DFT results

With DFT-PBE, we obtain for bismuth-II an electronic density of states near the Fermi level (within about 0.2 eV) of 0.544 states/eV per atom and an average v_F of 11.64 10⁵ m/s.

With rSCAN, we obtain for hexagonal close-packed nickel an electronic density of states near the Fermi level (within about 0.2 eV) of 1.637 states/eV per atom, an electron spin polarization in an energy window around E_F of -82.60 %, a largest atomic spin magnetic moment of 0.718 μ_B and an energy relative to the face-centred cubic (fcc) structure of 44.60 meV/atom. When Ni (Fm-3m) is measured, the ordered moment is 0.62 μB (for Ni, neutron scattering).

Calculations on tetragonal CaPbTi2S6 in P4/mmm, tetragonal (in the unit cell of SrPbTi2S6) with PW91 yield an electronic density of states near the Fermi level (within about 0.2 eV) of 0.302 states/eV per atom.

With DFT (LDA), we obtain for CeCo2Ga2 in I4/mmm an electronic density of states near the Fermi level (within about 0.2 eV) of 1.200 states/eV per atom.

With vdW-DF2, we obtain for orthorhombic AuIn4 in Ccce, orthorhombic ((010) biaxial strain, ε = +1%) an electronic density of states near the Fermi level (within about 0.2 eV) of 0.502 states/eV per atom and a mean in-plane stress (negative in compression) of 0.327 GPa.

With DFT (LDA), we obtain for tetragonal BaPd2CSe in P4mm, tetragonal ((100) biaxial strain, ε = +2%) an electronic density of states near the Fermi level (within about 0.2 eV) of 0.365 states/eV per atom.

Calculations on tetragonal Pb2BiVO6 in P4/mmm, tetragonal with PBE+rVV10L+U (remark: not the ground state) yield an electronic density of states near the Fermi level (within about 0.2 eV) of 0.054 states/eV per atom, an electron spin polarization in an energy window around E_F of 9.04 % and a largest atomic spin magnetic moment of 1.033 μ_B.

With DFT-PBEsol, we obtain for LiCNi3 in Pm-3m an electronic density of states near the Fermi level (within about 0.2 eV) of 0.866 states/eV per atom, an electron spin polarization in an energy window around E_F of 21.52 % and a largest atomic spin magnetic moment of 0.176 μ_B.

With r²SCAN+SOC, we obtain for ZrWSiN in R3m (at 5 GPa) an electronic density of states near the Fermi level (within about 0.2 eV) of 0.552 states/eV per atom and an average v_F of 3.754 10⁵ m/s.

Calculations on orthorhombic TiW6 in Fmmm, orthorhombic ((001) biaxial strain, ε = -1.2%) with DFT-PBEsol yield an electronic density of states near the Fermi level (within about 0.2 eV) of 0.596 states/eV per atom, a strain energy of 7.488 meV/atom and a mean in-plane stress (negative in compression) of -6.350 GPa.

Calculations on orthorhombic VMo3P4 in Pmm2, orthorhombic with DFT-PBE yield an electronic density of states near the Fermi level (within about 0.2 eV) of 0.560 states/eV per atom.

Calculations on monoclinic WMo2 in C2/m, monoclinic ((001) biaxial strain, ε = -2%) with DFT-PBEsol yield an electronic density of states near the Fermi level (within about 0.2 eV) of 0.539 states/eV per atom, a strain energy of 20.97 meV/atom and a mean in-plane stress (negative in compression) of -10.95 GPa.

With optB86b-vdW, we obtain for orthorhombic TiTaCu2 in Pmm2, orthorhombic an electronic density of states near the Fermi level (within about 0.2 eV) of 0.671 states/eV per atom and an average v_F of 3.752 10⁵ m/s.

Calculations on hexagonal FeTe in P63/mmc with DFT (r2SCAN) (remark: doubtful) yield an electronic density of states near the Fermi level (within about 0.2 eV) of 1.144 states/eV per atom and an average v_F of 2.782 10⁵ m/s.

Calculations on orthorhombic ordered Hf0.5Zr0.5WNb in Imm2, orthorhombic (in the unit cell of HfZrW2Mo2) with DFT-PBE yield an electronic density of states near the Fermi level (within about 0.2 eV) of 0.825 states/eV per atom.

Calculations on rhombohedral Ba2C in R-3m, rhombohedral with r²SCAN+D3(BJ) (remark: doubtful) yield an electronic density of states near the Fermi level (within about 0.2 eV) of 0.986 states/eV per atom.

Calculations on trigonal K2IrF6 (potassium hexafluoroiridate(IV)) in P-3m1, trigonal with optB88-vdW yield an electronic density of states near the Fermi level (within about 0.2 eV) of 0.741 states/eV per atom, an electron spin polarization in an energy window around E_F of -97.50 % and a largest atomic spin magnetic moment of 0.662 μ_B.

Calculations on monoclinic GeSiCSn in Cm, monoclinic (under 20 GPa) with DFT (LDA) yield an electronic density of states near the Fermi level (within about 0.2 eV) of 0.275 states/eV per atom.

With DFT (r2SCAN), we obtain for A15 Nb3Ir ((001) biaxial strain, ε = +2.4%) (remark: doubtful: the k-mesh, or the interpolation on it, may be too coarse) an electronic density of states near the Fermi level (within about 0.2 eV) of 0.583 states/eV per atom.

Calculations on hexagonal MoZrN2 in P-6m2, hexagonal with WC yield an electronic density of states near the Fermi level (within about 0.2 eV) of 0.527 states/eV per atom.

With DFT (LDA), we obtain for trigonal Ge2InGaTe5 in P3m1, trigonal ((0001) biaxial strain, ε = +1.5%) (remark: doubtful) an electronic density of states near the Fermi level (within about 0.2 eV) of 0.329 states/eV per atom.

With PBEsol+SOC, we obtain for hexagonal ordered Ta0.5Nb0.5C in P-6m2, hexagonal an electronic density of states near the Fermi level (within about 0.2 eV) of 0.802 states/eV per atom and an average v_F of 3.477 10⁵ m/s.

With DFT-PBEsol, we obtain for a 2D sheet of NbWSe4 an electronic density of states near the Fermi level (within about 0.2 eV) of 0.588 states/eV per atom.

Calculations on orthorhombic RuNbO4 in Cmmm, orthorhombic (under 5 GPa) with WC yield an electronic density of states near the Fermi level (within about 0.2 eV) of 0.693 states/eV per atom, an electron spin polarization in an energy window around E_F of -28.98 % and a largest atomic spin magnetic moment of 0.283 μ_B.

With DFT-PBEsol, we obtain for cubic AuAg2Cd in Fm-3m, cubic an electronic density of states near the Fermi level (within about 0.2 eV) of 0.274 states/eV per atom, an average v_F of 13.58 10⁵ m/s, a C11 of 112.9 GPa, a C12 of 123.2 GPa and a C44 of 64.02 GPa.

Calculations on orthorhombic ordered In0.75Ga0.25S in Cmmm, orthorhombic (in the unit cell of In3GaSe4) with WC yield an electronic density of states near the Fermi level (within about 0.2 eV) of 0.314 states/eV per atom.

Calculations on trigonal In2GaSe3 in P-3m1, trigonal with DFT (r2SCAN) yield an electronic density of states near the Fermi level (within about 0.2 eV) of 0.370 states/eV per atom.

Calculations on LiNi2Sn in Fm-3m with DFT-PBEsol yield an electronic density of states near the Fermi level (within about 0.2 eV) of 0.611 states/eV per atom, an average v_F of 5.323 10⁵ m/s, a Voigt–Reuss–Hill shear modulus of 29.36 GPa, a Young's modulus (Voigt–Reuss–Hill average) of 81.73 GPa, a C11 of 131.1 GPa and a C12 of 122.9 GPa.

With GFN1-xTB (tight binding), we obtain for a 2D sheet of WNbS3Se an electronic density of states near the Fermi level (within about 0.2 eV) of 0.748 states/eV per atom.

Calculations on face-centered cubic cobalt with RPBE yield an electronic density of states near the Fermi level (within about 0.2 eV) of 1.209 states/eV per atom, an average v_F of 3.655 10⁵ m/s, an electron spin polarization in an energy window around E_F of -74.64 %, a Voigt–Reuss–Hill shear modulus of 92.10 GPa, a Young's modulus (Voigt–Reuss–Hill average) of 237.5 GPa and a C11 of 260.4 GPa. When it is measured, the Young's modulus is 199.7 GPa (β (fcc), 298 K) and the C11 is 225 GPa (298 K). When Co (P63/mmc) is measured, the shear modulus is 75 GPa.

Calculations on tetragonal ZrWN2 in P4/mmm, tetragonal with DFT-PBEsol yield an electronic density of states near the Fermi level (within about 0.2 eV) of 0.545 states/eV per atom and an average v_F of 6.278 10⁵ m/s.

Calculations on h-TiAl2 with DFT (r2SCAN) yield an electronic density of states near the Fermi level (within about 0.2 eV) of 0.394 states/eV per atom.